| formula | symmetry | system | experimental value | theory | remark | result |
|---|---|---|---|---|---|---|
| BiIn2SbTe6 | R3m | biaxially strained by +1% in the (001) plane | - | PBE+D3(BJ) | - | lattice parameter a 4.354 Å; lattice parameter c 57.79 Å; mass per unit volume 6.963 g/cm^3; mean NN distance 3.005 Å; d_min(In–first shell) 2.920 Å; maximum first-shell In–neighbour separation r_max 3.129 Å |
| KCuO | I4/mmm | - | - | LDA+U | - | theoretical bandgap 1.67 eV |
| Zr2TiVSi4 | Pmm2 | - | - | GGA-PBEsol | - | V/N 15.9 Å³/atom |
| HfTiGeSi3 | C2 | -2.4% biaxial strain in the (010) plane | - | PET-OMat-S (machine-learned potential) | - | strain energy per atom 20.80 meV/atom; average in-plane stress (tensile positive) -9.245 GPa |
| Ag | Im-3m | - | Ag (Fm-3m): volume 16.87 Å³/atom (diffraction) | CHGNet 0.3.0 (machine-learned potential) | - | V/N 18.0 Å³/atom |
| TeSe | P3_221 | - | - | PET-OMat-S+D3(BJ) (machine-learned potential) | - | V/N 28.2 Å³/atom |
| Zr6AlSiC4 | P-6m2 | - | - | GGA-PBE | - | V/N 15.6 Å³/atom |
| SnPdTe2S2 | P2/m | - | - | r²SCAN | - | electronic DOS in a window of about ±0.2 eV centered on the Fermi energy 0.192 states/eV per atom |
| K2AgGaF6 | Fm-3m | - | - | GGA-PBEsol | - | formation energy -2.42 eV per atom |
| ordered PtS0.5Se1.5 | Pm | - | - | LDA | - | electronic DOS in a window of about ±0.4 eV centered on the Fermi energy 0.240 states/eV per atom |
| Fe3PtCo2 | P4/mmm | - | - | GGA-PBE | - | mass per unit volume 10.79 g/cm^3; mean NN distance 2.493 Å; lattice parameter a 2.770 Å; lattice parameter c 9.637 Å; mean Co-site bond distance (CN = 12) 2.563 Å |
| Sc3YB2N6 | Cm | biaxially strained by -2% in the (100) plane | - | LDA | - | electron band mass 1.11 m₀ |
| ordered W0.5Mo0.5S3 | P4/mmm | - | - | r²SCAN | doubtful | electronic DOS in a window of about ±0.2 eV centered on the Fermi energy 0.599 states/eV per atom |
| Cd2AsI | P3m1 | +1.5% shear, axes [0001] and [1-100] | - | revPBE+D3 | doubtful: so small a gap may close between the k-points | theoretical bandgap 0.06 eV |
| VSnS2Se2 | - | sheet, +1.5% uniaxial strain in its plane, at right angles to a shortest lattice vector, other dimensions held | - | AM05 | - | magnetic moment per atom 0.13 Bohr magnetons per atom |
| zinc-blende AlP | F-43m | +1% biaxial strain in the (110) plane, other dimensions held | unstrained AlP (F-43m): band gap 2.45 eV (300 K, indirect absorption edge) | GW (G₀W₀@PBE) | - | theoretical bandgap 2.31 eV |
| TaW4 | R-3m | - | - | GGA-PBEsol | - | V/N 15.9 Å³/atom |
| KLuTi2O6 | Amm2 | - | - | HSE | - | theoretical Eg^dir 4.446 eV |
| WP | Fm-3m | - | - | GGA-PBE | - | electronic DOS in a window of about ±0.2 eV centered on the Fermi energy 1.048 states/eV per atom; total energy with respect to the WC structure type 801.6 meV/atom |
| MoP | P6_3/mmc | optimized from the NiAs prototype | - | revTPSS | - | electronic DOS in a window of about ±0.2 eV centered on the Fermi energy 0.420 states/eV per atom; mean Fermi speed 6.011 10⁵ m/s |
| Mn2As | P4/nmm | spin-polarized, FM | Mn2As (P4/nmm): ordered moment 3.5 μB (for Mn, neutron powder diffraction) | PBE+rVV10L | - | electronic DOS in a window of about ±0.2 eV centered on the Fermi energy 0.550 states/eV per atom; spin polarization near the Fermi level -35.77 %; largest single-site spin moment (m_max) 2.935 μB |
| NiZnInAs | P3m1 | - | - | GGA-PBE | - | mass per unit volume 7.184 g/cm^3; mean NN distance 2.493 Å; lattice parameter a 4.056 Å; lattice parameter c 5.092 Å; mean As-site bond distance (CN = 9) 2.804 Å |
| CoPt2Si6 | P-3m1 | - | - | GGA-PBE | - | V/N 15.1 Å³/atom |
| ZnS | P3m1 | - | ZnS (8-layer polytype, P63mc): volume 19.71 Å³/atom (diffraction) | SevenNet-0 (machine-learned potential) | - | V/N 20.2 Å³/atom |
| beta-quartz SiO2 | - | +2% [0001] uniaxial strain | unstrained SiO2 (phase not stated): band gap 9.0 eV (300 K) | WC | - | theoretical bandgap 5.71 eV |
| Co9Pt2Pd | P4/mmm | - | - | EAM (force field) | without LO-TO splitting | highest optical phonon frequency at Γ 278 cm⁻¹ |
| TiTaAl6 | P4/mmm | - | - | EAM (force field) | - | V/N 16.8 Å³/atom |
| Pb2AsTaO6 | Amm2 | constrained to the Pb2SbTaO6 lattice | - | GGA-PBEsol | - | mean NN distance 1.946 Å; mean As-site bond distance (CN = 6) 2.197 Å |
| TiWMo2Si8 | I-4m2 | - | - | AM05 | - | formation energy -0.60 eV per atom |
| W3MoSe4Te4 | Pmm2 | +3% biaxial strain in the (010) plane, other dimensions held | - | PBE+D3(BJ) | - | mean NN distance 2.614 Å; d_min(Mo–first shell) 2.569 Å; maximum first-shell Mo–neighbour separation r_max 2.742 Å |
| CuGaS2 | R-3m | - | - | revTPSS | - | electronic DOS in a window of about ±0.2 eV centered on the Fermi energy 0.330 states/eV per atom; mean Fermi speed 4.004 10⁵ m/s |
| ZrSn2GeSi2N8 | Pm | -3% [001] uniaxial strain | - | GGA-PBE | - | strain energy per atom 3.657 meV/atom; tension-positive uniaxial stress -2.438 GPa |